First-principles data

ZnF2 [I-42d] / r2SCAN meta-GGA / density: 2.44 g/cm³ / cohesive energy: 3.47 eV/atom; vs observed: ZnF2 (P42/mnm): cohesive energy 244.8 kcal/mol (experimental atomization energy per formula unit); ZnF2 (tetragonal, P42/mnm): density 4.84 g/cm³
Pt6Sn2P [I4/mmm, tetragonal] / r2SCAN meta-GGA / net moment: 0.00 μB/atom
α-ZrNBr / r2SCAN+D4 / density: 4.69 g/cm³ / energy above competing phases: 33 meV/atom
LiMg6Zn2ScO10 [C2/m, monoclinic] / r2SCAN meta-GGA / energy above competing phases: 31 meV/atom
Na-doped SnSe (10^20.15 cm⁻³) grown at 250 °C with an anion share of 1 / VASP (PBEsol with hybrid band edges) / log10 of the holes per cm³: 20.15 / acceptor level: 0.00163 eV / log10 of the compensating charge per cm³: 16.74 / supersaturation: 0.256 eV
(0001) Ca3Ni7In2 surface [R3m, rhombohedral], spin-unpolarized / r2SCAN meta-GGA / surface energy: 0.97 J/m2
(110) Ni2ZnGe surface [Fm-3m, cubic] / RPBE / adsorption energy of H by RPBE: -0.22 eV / adsorption energy of CH3 by RPBE: 1.28 eV / adsorption energy of H less that of CH3 by RPBE: -1.50 eV
rock-salt ScP [Fm-3m] / GGA-PBE / energy of formation: -1.52 eV/atom; vs observed: formation enthalpy -343 kJ/mol (298 K, Knudsen effusion at 1767-2209 K)
(10-12) RaCuP surface [P6_3/mmc, hexagonal] / r2SCAN+rVV10 / work function: 2.59 eV
Na3InCl6 [P21/c], interstitial H / the study of a defect (r2SCAN+rVV10, against HSE06's band edges) / defect's formation energy in mid-gap, under the growth that favours it: 1.16 eV
NV⁻ in diamond (ε = (+1.5, +1.5, +1.5)%) / PBE spin-spin tensor / zero-field splitting D: 2834 MHz
(100) WSI surface [F-43m, cubic] / r2SCAN+rVV10 / semilocal ionisation energy: 4.89 eV / semilocal electron affinity: 3.33 eV
dilute solid solution of gold in copper held at 600 °C and −0.8 GPa / GGA-PBEsol (remark: positive pressure is hydrostatic tension) / solute-vacancy binding energy: 0.153 eV / exchange barrier: 0.816 eV / solute's relaxation volume: 6.63 Å³
LiBiCr2O8 [R3, rhombohedral] / r2SCAN+rVV10 / net moment: 0.00 μB/atom
MoGaAl4 [C2221] / r2SCAN meta-GGA / energy of formation: -0.23 eV/atom
LiReN2 [P6_3/mmc, hexagonal] / r2SCAN meta-GGA / density: 10.04 g/cm³ / energy above competing phases: -237 meV/atom / cohesive energy: 5.34 eV/atom
MgICl [P-3m1, trigonal] / r2SCAN+rVV10 / energy of formation: -1.65 eV/atom
(010) Er2Ni2Pb surface [Cmmm, orthorhombic] / RPBE / adsorption energy of N by RPBE: -0.78 eV
SnS, doped with 10^19.7 cm⁻³ Ag, grown at 500 °C with anion share 1 and 10^−4 bar of hydrogen, annealed at 350 °C / VASP (PBEsol) (remark: hydrogen from H2 or its compound with the anion, whichever gives it the lower chemical potential; in holes, at the solubility limit) / log10 of the doping limit per cm³: 19.80
Gd5Pd2Bi [I4/mcm, tetragonal] / r2SCAN meta-GGA / volume: 27.1 Å³/atom
cubic SrTaO3 / r2SCAN meta-GGA / net moment: 0.00 μB/atom
γ-SnF2 [P41212], (101) surface, against: Si / band alignment in G0W0 (on r2SCAN's bands) / ionisation energy by G0W0: 7.45 eV / electron affinity by G0W0: 1.83 eV / barrier for electrons from silicon by G0W0 at the most stable face: 2.79 eV / barrier for holes from silicon by G0W0 at the most stable face: 1.51 eV / limiting barrier from silicon by G0W0: 1.51 eV
CaHgO2 [R-3m, rhombohedral], sodium substituting for calcium (NaCa) / r2SCAN, against HSE06's band edges / dopant acceptor level above the valence-band top: 0.70 eV / defect's deepest level, from the nearer band edge: 0.70 eV
0.5 µm of Ga4AsP3, doped to 1e15 cm⁻³ / PBE phonon scattering with HSE06-matched bands in an energy-diffusion equation / electrons' drift velocity at breakdown: 0.634 10⁷ cm/s